DFT results

Calculations on HgIn2Se4 in I-4 with r²SCANh yield a volume of 29.3 Å³ per atom. In experiments on HgIn2Se4 (I-4), the volume is 28.00 Å³/atom (diffraction).
With PBE0, we obtain for β-dimolybdenum nitride an elastic constant C33 of 420 GPa, an elastic constant C44 of 72.6 GPa and an elastic constant C66 of 178 GPa.
With DFT-PBEsol, we obtain for K2Mn(SO4)2·2H2O in No. 2 a lattice constant a of 6.512 Å, a lattice constant b of 7.390 Å, a lattice constant c of 10.684 Å, a cell angle α of 72.41 degrees, a cell angle β of 74.12 degrees and a cell angle γ of 69.02 degrees.
Calculations on Be3Al2Si6O18 beryl with r²SCANh yield an electronic permittivity of 2.38.
Calculations on Hg3K2S8Sn2 in No. 41 with DFT-HSE06 yield a calculated band gap of 2.42 eV. Experimentally, Hg3K2S8Sn2 (Aea2) has a band gap of 2.39 eV (α, orthorhombic).
Calculations on lanthanum hexaboride in No. 221 with vdW-DF2 yield a lattice constant a of 4.195 Å. Experimentally, LaB6 (Pm-3m) has a = 4.156 Å (cubic hexaboride, 300 K, neutron powder diffraction).
Calculations on alpha-tin in No. 227 with BEEF-vdW yield a volume of 37.9 Å³ per atom. Measurements on it find a volume of 34.19 Å³/atom (diffraction).
Calculations on CdO in Fm-3m with LAK yield a calculated band gap of 0.25 eV. Experiment gives it a band gap of 0.84 eV (rocksalt, 300 K, indirect).